Simulation summary

| Compound | Symmetry | System | Method | E_f [eV atom⁻¹] | measured |
|---|---|---|---|---|---|
| BaPRu | P4/nmm | - | r²SCAN+rVV10 | -1.0 | - |
| Cu5Nb24S40 | Cm | - | DFT-r2SCAN | -1.2 | - |
| As5Pd6Th3 | Pmmn | - | DFT-r2SCAN | -1.0 | - |
| Ge2UZn | P4/mmm | - | DFT-r2SCAN | -0.3 | - |
| CoK4Mo3O12 | P-1 | - | r²SCAN+U | -2.1 | - |
| fresnoite-type O8Rb2V3 | - | - | DFT-r2SCAN | -2.6 | - |
| AuLaO2 | P6_3/mmc | - | DFT-HSE06 | -2.3 | - |
| orthorhombic GeMgN2 | - | - | r²SCAN+rVV10 | -0.8 | - |
| AsInTe3 | R3m | - | DFT-r2SCAN | -0.2 | - |
| BaNa2O6Si2 | P2_1 | - | r²SCAN+rVV10 | -2.9 | - |
| BGaTa2 | P6_3/mmc | without spin polarization | DFT-r2SCAN | -0.5 | - |
| CuSiY | P6_3/mmc | - | DFT-PBEsol | -0.7 | - |
| V54Be | P4/mmm | no spin | DFT-r2SCAN | 0.0 | - |
| Ba3F32La8Sr | Cm | without spin polarization | PBE0 | -4.3 | - |
| ClORb3 | Pnma | - | r²SCAN+rVV10 | -1.6 | - |
| Sr2LuBiO6 | P21/c | no spin | DFT-r2SCAN | -2.7 | - |
| Mg8Hg3CdSe12 | P1 | - | HSEsol | -1.1 | - |
| hexagonal GaS | - | - | r²SCAN+D4 | -0.8 | formation enthalpy = -210 kJ/mol (298 K, thermochemical tables) |
| O5SiW | C2/c | - | DFT-HSE06 | -2.2 | - |
| C8Hf15N8Nb | P1 | - | DFT-r2SCAN | -1.5 | - |
| BrSe4Sn4 | I4/m | - | r²SCAN+rVV10 | -0.5 | - |
| OsRuV2 | Fm-3m | - | DFT-r2SCAN | -0.3 | - |
| Au3KSn3 | Pmmn | - | DFT-r2SCAN | -0.3 | - |
| Ge2I6Pb | R-3 | - | r²SCAN+rVV10 | -0.4 | - |